{"formula": "yttrium niobate", "sg": "P4̄m2", "xc": "AM05", "volume [Å³ per atom]": 11, "observed": "YNbO4 (C2/c): volume 12.36 Å³/atom (diffraction)"}
{"formula": "TiSi₅N₈", "sg": "I4̄", "case": "P = 3 GPa", "xc": "PET-MAD-S 1.6+D3(BJ) (machine-learned potential)", "volume [Å³ per atom]": 10}
{"formula": "LiAu₆Cd", "sg": "P4/mmm", "xc": "AM05", "volume [Å³ per atom]": 17}
{"formula": "SnSi4Ge11", "sg": "Pm", "case": "+1% biaxial strain in the (010) plane", "xc": "GFN1-xTB (tight binding)", "volume [Å³ per atom]": 24}
{"formula": "Au₁₀SnBi", "sg": "C2", "case": "-1.6% [100] uniaxial strain", "xc": "MACE-MPA-0 (machine-learned potential)", "volume [Å³ per atom]": 20}
{"formula": "ordered Ga₀.₅Al₀.₅Sb", "sg": "P4̄m2", "case": "+3% [110] uniaxial strain", "xc": "TPSS", "volume [Å³ per atom]": 30}
{"formula": "ordered AlSb₀.₂₅As₀.₇₅", "sg": "P4̄3m", "xc": "r2SCAN meta-GGA", "volume [Å³ per atom]": 24}
{"formula": "TaNbO5", "sg": "Pmc21", "xc": "DFT (PBEsol)", "volume [Å³ per atom]": 17}
{"formula": "AlB2", "sg": "P6/mmm", "xc": "vdW-DF-C09", "volume [Å³ per atom]": 9}
{"formula": "ordered CoGe₀.₂₅Si₀.₇₅", "sg": "R3", "case": "-0.5% (0001) biaxial strain", "xc": "MACE-MPA-0 (machine-learned potential)", "volume [Å³ per atom]": 11}
{"formula": "AlGeN₂", "sg": "P6₃/mmc", "xc": "MACE-MPA-0 (machine-learned potential)", "volume [Å³ per atom]": 12}
{"formula": "CuPt-ordered Al₀.₅Ga₀.₅As", "xc": "DFT (PBE)", "volume [Å³ per atom]": 24}
{"formula": "FeCr₂Se₄", "sg": "C2/m", "case": "+3% (010) biaxial strain", "xc": "DFT-LDA", "volume [Å³ per atom]": 15}
{"formula": "GeSi3C3Sn", "sg": "Pmm2", "case": "-1.5% uniaxial strain along [100]", "xc": "DFT (PBE)", "volume [Å³ per atom]": 14}
{"formula": "ordered Sc₀.₅In₀.₅N", "sg": "P4/mmm", "case": "+0.75% [001] uniaxial strain", "xc": "DFT (PBE)", "volume [Å³ per atom]": 12}
{"formula": "strontiofluorite (strontium fluoride)", "case": "-0.5% (110) biaxial strain", "xc": "WC", "volume [Å³ per atom]": 16, "observed": "unstrained SrF2 (Fm-3m): volume 15.54 Å³/atom (diffraction)"}
{"formula": "ω-titanium", "xc": "DFT (PBE)", "volume [Å³ per atom]": 17, "observed": "Ti (P63/mmc): volume 17.66 Å³/atom (diffraction)"}
{"formula": "Co₃PtGeSi₃", "sg": "R3", "case": "+0.75% (112̄0) biaxial strain", "xc": "DFT (PBE)", "volume [Å³ per atom]": 12}
{"formula": "Tb5FeSb9", "sg": "P4/n", "xc": "DFT (PBE)", "volume [Å³ per atom]": 27}
{"formula": "Al₄C₂Ge", "sg": "R3m", "case": "P = 9 GPa", "xc": "r2SCAN meta-GGA", "volume [Å³ per atom]": 13}
{"formula": "ordered Si₀.₅Ge₀.₅", "sg": "Cm", "case": "P = 1 GPa", "xc": "optB88-vdW", "volume [Å³ per atom]": 23}
{"formula": "Ga₂AlN₃", "sg": "Imm2", "xc": "r2SCAN+rVV10+SOC", "volume [Å³ per atom]": 11}
{"formula": "CsAlH4", "sg": "I-4m2", "xc": "MACE-MPA-0 (machine-learned potential)", "volume [Å³ per atom]": 19}
{"formula": "bismuth monotelluride", "sg": "P6₃/mmc", "case": "NiAs-type before relaxation", "xc": "PBE+D3(BJ)", "volume [Å³ per atom]": 32, "observed": "BiTe (P-3m1): volume 33.89 Å³/atom (diffraction)"}